Calculated properties

trigonal Mo2SSe2Te [P3m1] by r2SCAN (remark: doubtful: it includes the strain energy of another functional's geometry) => formation energy -0.7 eV per atom
tetragonal Rb2IBr [P4/mmm] by SevenNet-0 (machine-learned potential) => formation energy -1.7 eV per atom
rhombohedral SbBP2 [R3m] by PBE => formation energy 0.2 eV per atom
cubic V-Rh compound VRh3 [Pm-3m] by SevenNet-0 (machine-learned potential) => formation energy -0.3 eV per atom
tetragonal lanthanum cobalt aluminum oxide La2CoAlO6 [P4/mmm] by PBE => formation energy -2.7 eV per atom
tetragonal lead strontium hafnium oxide PbSrHf2O6 [I-42m] by r2SCAN => formation energy -3.2 eV per atom
trigonal TiGe3C4 [P3m1] by PET-OMat-S (machine-learned potential) => formation energy 0.3 eV per atom
TeO2 [P212121] by PBEsol => formation energy -1.1 eV per atom [lab value: TeO2 (P41212): formation enthalpy = -323.42 kJ/mol (298 K)]
Al5P3Sb2 [R3m] by PBEsol => formation energy -0.3 eV per atom
Ta2W2Se5Te3 [P3m1] by MACE-MPA-0 (machine-learned potential) (remark: doubtful: it includes the strain energy of another functional's geometry) => formation energy -0.5 eV per atom
tetragonal tungsten chromium selenide WCrSe6 [P4/mmm] by SCAN (remark: doubtful: it includes the strain energy of another functional's geometry) => formation energy 0.2 eV per atom
orthorhombic Pt-Cu-Al compound PtCuAl [Fmmm] by PBE => formation energy -0.3 eV per atom
orthorhombic SnSiTe2F2 [Pmn2_1] by rev-vdW-DF2 => formation energy -1.2 eV per atom
cubic BaPbZrNbO6 [F-43m] by PBE (remark: doubtful: it includes the strain energy of another functional's geometry) => formation energy -2.6 eV per atom
SrSnHf2O6 [Pmm2] by WC (remark: doubtful: it includes the strain energy of another functional's geometry) => formation energy -3.1 eV per atom
hexagonal B2NSb [P-6m2] by LDA => formation energy 1.5 eV per atom
cubic Sc-La compound Sc2La [Fd-3m] by AM05 => formation energy 0.3 eV per atom
orthorhombic B4NSb3 [Pmm2] by PBE => formation energy 0.5 eV per atom
orthorhombic Nb-Mo-Ir-Pt compound NbMo5IrPt [Pmm2] by PBE => formation energy -0.2 eV per atom
LiCrGe3O8 [Pc] by PBE+U => formation energy -2.1 eV per atom
orthorhombic Al4P3As [Pmm2] by r2SCAN => formation energy -0.7 eV per atom
monoclinic V2W3C2N3 [Pm] by SevenNet-l3i5 (machine-learned potential) => formation energy -0.5 eV per atom
rhombohedral InGaNSb [R3m] by MACE-MPA-0 (machine-learned potential) => formation energy 0.1 eV per atom
L12 Au3Pd by PET-OMAD-S (machine-learned potential) => formation energy -0.1 eV per atom [lab value: Au3Pd (alloy, Fm-3m): formation enthalpy = -32 kJ/mol (298 K, direct reaction calorimetry)]
tetragonal lithium strontium tantalum oxide Li2SrTa2O7 [I4/mmm] by r2SCAN => formation energy -3.1 eV per atom
WPt6Al6 [Cm] by PBEsol => formation energy -0.6 eV per atom
CrCuPb2Bi [P42/mnm] by PBE => formation energy 0.3 eV per atom
monoclinic tin lanthanum tantalum oxide Sn2LaTaO6 [C2/m] by MACE-MPA-0+D3(BJ) (machine-learned potential) => formation energy -2.5 eV per atom
In4GaN5 [R3m] by PET-MAD-S 1.6+D3(BJ) (machine-learned potential) => formation energy -0.2 eV per atom
Pt3Zn3Sn2 [Pm] by PBEsol => formation energy -0.4 eV per atom
trigonal indium gallium arsenide InGaAs2 [P3m1] by PBE => formation energy -0.3 eV per atom
orthorhombic rubidium potassium aluminum hydride RbKAl2H8 [Cmmm] by SevenNet-0 (machine-learned potential) (remark: doubtful) => formation energy -0.2 eV per atom